Simulation summary

## Zr3Sn3N8 [R-3m]
HSE06@PBE results
calculated minimum direct band gap: 3.029 eV

## hawleyite (cadmium monosulfide), at 2 GPa
GW (G₀W₀@PBE) results
calculated minimum direct band gap: 2.012 eV
expt.: CdS (sphalerite, F-43m) at ambient pressure: band gap 2.42 eV (298 K)

## gallium monosulfide, isolated sheet, uniaxially strained in-plane by +1%, normal to a shortest lattice vector, remaining dimensions unchanged
RPBE results
calculated minimum direct band gap: 2.313 eV

## zirconium disulphide, isolated sheet
GFN1-xTB (tight binding) results
calculated minimum direct band gap: 1.000 eV

## ordered InP0.5As0.5 [P-4m2], (110)-plane biaxial strain: -0.8%
GW (G₀W₀@PBE) results
calculated minimum direct band gap: 0.645 eV

## ordered Ge1.5Si1.5N4 [Pm], (010) plane strained biaxially by +2%, remaining dimensions unchanged
HSE06@PBE results
calculated minimum direct band gap: 4.348 eV

## cubic lead(II) titanate [Pm-3m], starting symmetry: Pmmm
r2SCAN0 results
calculated minimum direct band gap: 3.779 eV

## In2GeSiO7 [Cm], (001)-plane biaxial strain: +3%
GW (G₀W₀@PBE) results
calculated minimum direct band gap: 3.988 eV

## chalcopyrite AgGaS2 [I-42d]
HSE06@PBE results
calculated minimum direct band gap: 2.202 eV
expt.: band gap 2.73 eV (direct)

## Pb2CdI6 [P3m1]
rev-vdW-DF2 results
calculated minimum direct band gap: 2.014 eV

## Ag6STeI2 [C2], -1.5% strain applied along the [001] axis
DFT (PBE) results
calculated minimum direct band gap: 0.537 eV

## HfTiSn3S5Se5 [P3m1]
PBE+D3(BJ) results
remark: doubtful: the gap is so narrow that the bands may be crossed or inverted
calculated minimum direct band gap: 0.090 eV

## GeSi2O6 [C2], in the SnSi2O6 lattice
PBE+U results
calculated minimum direct band gap: 4.342 eV

## Sr4As2O [I4/mmm], in the Ba4As2O lattice
hybrid DFT (HSE06) results
calculated minimum direct band gap: 1.436 eV

## lanthanum copper oxyselenide [P4/nmm], +2% [100] uniaxial strain, lateral dimensions fixed
hybrid DFT (HSE06) results
calculated minimum direct band gap: 2.640 eV
expt.: unstrained LaCuOSe (P4/nmm): band gap 2.8 eV (powder, diffuse reflectance absorption edge)

## KBiF4 [R-3m]
HSE06@PBE results
calculated minimum direct band gap: 6.160 eV